First-principles data

[r²SCAN] ordered Mg0.8Zn0.2O (No. 12): lattice thermal conductivity κ_a at room temperature from r2SCAN BTE calculations = 15.57 W m⁻¹ K⁻¹, BTE-calculated b-direction phonon thermal conductivity κ_ph at room temperature in r2SCAN = 20.38 W m⁻¹ K⁻¹, lattice thermal conductivity κ_L in the c direction at room temperature from the phonon BTE with the r2SCAN functional = 13.90 W m⁻¹ K⁻¹, mean free path above which phonons carry half of the heat at room temperature (Boltzmann transport, r²SCAN) = 49.8 nm, direction-averaged phonon thermal conductivity of the isotopically pure crystal at room temperature from the Boltzmann transport equation with r2SCAN = 16.55 W m⁻¹ K⁻¹, relative weight of four-phonon processes in the scattering of heat-conducting phonons at room temperature (r2SCAN Boltzmann transport) = 9.6 %
[r²SCAN] CaTe3O8 (C2/c): lattice thermal conductivity κ_a at room temperature from r2SCAN BTE calculations = 3.75 W m⁻¹ K⁻¹, BTE-calculated b-direction phonon thermal conductivity κ_ph at room temperature in r2SCAN = 2.69 W m⁻¹ K⁻¹, lattice thermal conductivity κ_L in the c direction at room temperature from the phonon BTE with the r2SCAN functional = 5.39 W m⁻¹ K⁻¹, mean free path above which phonons carry half of the heat at room temperature (Boltzmann transport, r²SCAN) = 32.3 nm, direction-averaged phonon thermal conductivity of the isotopically pure crystal at room temperature from the Boltzmann transport equation with r2SCAN = 4.12 W m⁻¹ K⁻¹, relative weight of four-phonon processes in the scattering of heat-conducting phonons at room temperature (r2SCAN Boltzmann transport) = 4.5 %
[r2SCAN+rVV10] GaCsSe3 (No. 14): lattice thermal conductivity κ_a at room temperature from r2SCAN BTE calculations = 0.33 W m⁻¹ K⁻¹, BTE-calculated b-direction phonon thermal conductivity κ_ph at room temperature in r2SCAN = 0.35 W m⁻¹ K⁻¹, lattice thermal conductivity κ_L in the c direction at room temperature from the phonon BTE with the r2SCAN functional = 0.47 W m⁻¹ K⁻¹, mean free path above which phonons carry half of the heat at room temperature (Boltzmann transport, r²SCAN) = 6.4 nm, direction-averaged phonon thermal conductivity of the isotopically pure crystal at room temperature from the Boltzmann transport equation with r2SCAN = 0.38 W m⁻¹ K⁻¹, relative weight of four-phonon processes in the scattering of heat-conducting phonons at room temperature (r2SCAN Boltzmann transport) = 18.4 %
[r2SCAN+rVV10] BeGeP2 (I-42d): lattice thermal conductivity κ_a at room temperature from r2SCAN BTE calculations = 65.93 W m⁻¹ K⁻¹, BTE-calculated b-direction phonon thermal conductivity κ_ph at room temperature in r2SCAN = 65.93 W m⁻¹ K⁻¹, lattice thermal conductivity κ_L in the c direction at room temperature from the phonon BTE with the r2SCAN functional = 68.85 W m⁻¹ K⁻¹, mean free path above which phonons carry half of the heat at room temperature (Boltzmann transport, r²SCAN) = 514.0 nm, direction-averaged phonon thermal conductivity of the isotopically pure crystal at room temperature from the Boltzmann transport equation with r2SCAN = 80.20 W m⁻¹ K⁻¹, relative weight of four-phonon processes in the scattering of heat-conducting phonons at room temperature (r2SCAN Boltzmann transport) = 5.4 %
[r2SCAN+rVV10] CaBi2Te4 (R-3m): lattice thermal conductivity κ_a at room temperature from r2SCAN BTE calculations = 2.74 W m⁻¹ K⁻¹, BTE-calculated b-direction phonon thermal conductivity κ_ph at room temperature in r2SCAN = 2.74 W m⁻¹ K⁻¹, lattice thermal conductivity κ_L in the c direction at room temperature from the phonon BTE with the r2SCAN functional = 0.84 W m⁻¹ K⁻¹, mean free path above which phonons carry half of the heat at room temperature (Boltzmann transport, r²SCAN) = 28.4 nm, direction-averaged phonon thermal conductivity of the isotopically pure crystal at room temperature from the Boltzmann transport equation with r2SCAN = 2.12 W m⁻¹ K⁻¹, relative weight of four-phonon processes in the scattering of heat-conducting phonons at room temperature (r2SCAN Boltzmann transport) = 9.1 %
[r2SCAN+rVV10] chalcopyrite CdSiAs2: lattice thermal conductivity κ_a at room temperature from r2SCAN BTE calculations = 7.70 W m⁻¹ K⁻¹, BTE-calculated b-direction phonon thermal conductivity κ_ph at room temperature in r2SCAN = 7.70 W m⁻¹ K⁻¹, lattice thermal conductivity κ_L in the c direction at room temperature from the phonon BTE with the r2SCAN functional = 6.88 W m⁻¹ K⁻¹, mean free path above which phonons carry half of the heat at room temperature (Boltzmann transport, r²SCAN) = 198.7 nm, direction-averaged phonon thermal conductivity of the isotopically pure crystal at room temperature from the Boltzmann transport equation with r2SCAN = 7.53 W m⁻¹ K⁻¹, relative weight of four-phonon processes in the scattering of heat-conducting phonons at room temperature (r2SCAN Boltzmann transport) = 15.4 %
[r²SCAN] TiGa4O8 (No. 12): lattice thermal conductivity κ_a at room temperature from r2SCAN BTE calculations = 5.31 W m⁻¹ K⁻¹, BTE-calculated b-direction phonon thermal conductivity κ_ph at room temperature in r2SCAN = 17.17 W m⁻¹ K⁻¹, lattice thermal conductivity κ_L in the c direction at room temperature from the phonon BTE with the r2SCAN functional = 7.33 W m⁻¹ K⁻¹, mean free path above which phonons carry half of the heat at room temperature (Boltzmann transport, r²SCAN) = 33.0 nm, direction-averaged phonon thermal conductivity of the isotopically pure crystal at room temperature from the Boltzmann transport equation with r2SCAN = 10.15 W m⁻¹ K⁻¹, relative weight of four-phonon processes in the scattering of heat-conducting phonons at room temperature (r2SCAN Boltzmann transport) = 10.2 %
[r²SCAN] half-Heusler SnPdTi (No. 216): lattice thermal conductivity κ_a at room temperature from r2SCAN BTE calculations = 14.55 W m⁻¹ K⁻¹, BTE-calculated b-direction phonon thermal conductivity κ_ph at room temperature in r2SCAN = 14.55 W m⁻¹ K⁻¹, lattice thermal conductivity κ_L in the c direction at room temperature from the phonon BTE with the r2SCAN functional = 14.55 W m⁻¹ K⁻¹, mean free path above which phonons carry half of the heat at room temperature (Boltzmann transport, r²SCAN) = 95.0 nm, direction-averaged phonon thermal conductivity of the isotopically pure crystal at room temperature from the Boltzmann transport equation with r2SCAN = 15.20 W m⁻¹ K⁻¹, proportion of the scattering of heat-conducting phonons due to four-phonon processes at room temperature with the r²SCAN meta-GGA = 4.69 %
[r²SCAN] SnCoNb half-Heusler: lattice thermal conductivity κ_a at room temperature from r2SCAN BTE calculations = 22.63 W m⁻¹ K⁻¹, BTE-calculated b-direction phonon thermal conductivity κ_ph at room temperature in r2SCAN = 22.63 W m⁻¹ K⁻¹, lattice thermal conductivity κ_L in the c direction at room temperature from the phonon BTE with the r2SCAN functional = 22.63 W m⁻¹ K⁻¹, mean free path above which phonons carry half of the heat at room temperature (Boltzmann transport, r²SCAN) = 56.7 nm, direction-averaged phonon thermal conductivity of the isotopically pure crystal at room temperature from the Boltzmann transport equation with r2SCAN = 23.34 W m⁻¹ K⁻¹, relative weight of four-phonon processes in the scattering of heat-conducting phonons at room temperature (r2SCAN Boltzmann transport) = 3.1 %; vs lab value: thermal conductivity 10.8 W/(m K) (polycrystal, 95% dense, 295 K, less the electrons' part, laser flash)
[r2SCAN+rVV10] AsO2 (No. 62): lattice thermal conductivity κ_a at room temperature from r2SCAN BTE calculations = 1.88 W m⁻¹ K⁻¹, BTE-calculated b-direction phonon thermal conductivity κ_ph at room temperature in r2SCAN = 4.14 W m⁻¹ K⁻¹, lattice thermal conductivity κ_L in the c direction at room temperature from the phonon BTE with the r2SCAN functional = 2.01 W m⁻¹ K⁻¹, mean free path above which phonons carry half of the heat at room temperature (Boltzmann transport, r²SCAN) = 10.2 nm, direction-averaged phonon thermal conductivity of the isotopically pure crystal at room temperature from the Boltzmann transport equation with r2SCAN = 2.69 W m⁻¹ K⁻¹, relative weight of four-phonon processes in the scattering of heat-conducting phonons at room temperature (r2SCAN Boltzmann transport) = 15.8 %
[r²SCAN] Nb4SnBa6O18 (No. 166): lattice thermal conductivity κ_a at room temperature from r2SCAN BTE calculations = 3.35 W m⁻¹ K⁻¹, BTE-calculated b-direction phonon thermal conductivity κ_ph at room temperature in r2SCAN = 3.35 W m⁻¹ K⁻¹, lattice thermal conductivity κ_L in the c direction at room temperature from the phonon BTE with the r2SCAN functional = 2.15 W m⁻¹ K⁻¹, mean free path above which phonons carry half of the heat at room temperature (Boltzmann transport, r²SCAN) = 25.1 nm, direction-averaged phonon thermal conductivity of the isotopically pure crystal at room temperature from the Boltzmann transport equation with r2SCAN = 2.96 W m⁻¹ K⁻¹, relative weight of four-phonon processes in the scattering of heat-conducting phonons at room temperature (r2SCAN Boltzmann transport) = 11.0 %
[r2SCAN+rVV10] ordered ZnSnSb0.5As1.5 (No. 5): lattice thermal conductivity κ_a at room temperature from r2SCAN BTE calculations = 13.38 W m⁻¹ K⁻¹, BTE-calculated b-direction phonon thermal conductivity κ_ph at room temperature in r2SCAN = 12.46 W m⁻¹ K⁻¹, lattice thermal conductivity κ_L in the c direction at room temperature from the phonon BTE with the r2SCAN functional = 13.37 W m⁻¹ K⁻¹, mean free path above which phonons carry half of the heat at room temperature (Boltzmann transport, r²SCAN) = 216.8 nm, direction-averaged phonon thermal conductivity of the isotopically pure crystal at room temperature from the Boltzmann transport equation with r2SCAN = 13.32 W m⁻¹ K⁻¹, relative weight of four-phonon processes in the scattering of heat-conducting phonons at room temperature (r2SCAN Boltzmann transport) = 10.8 %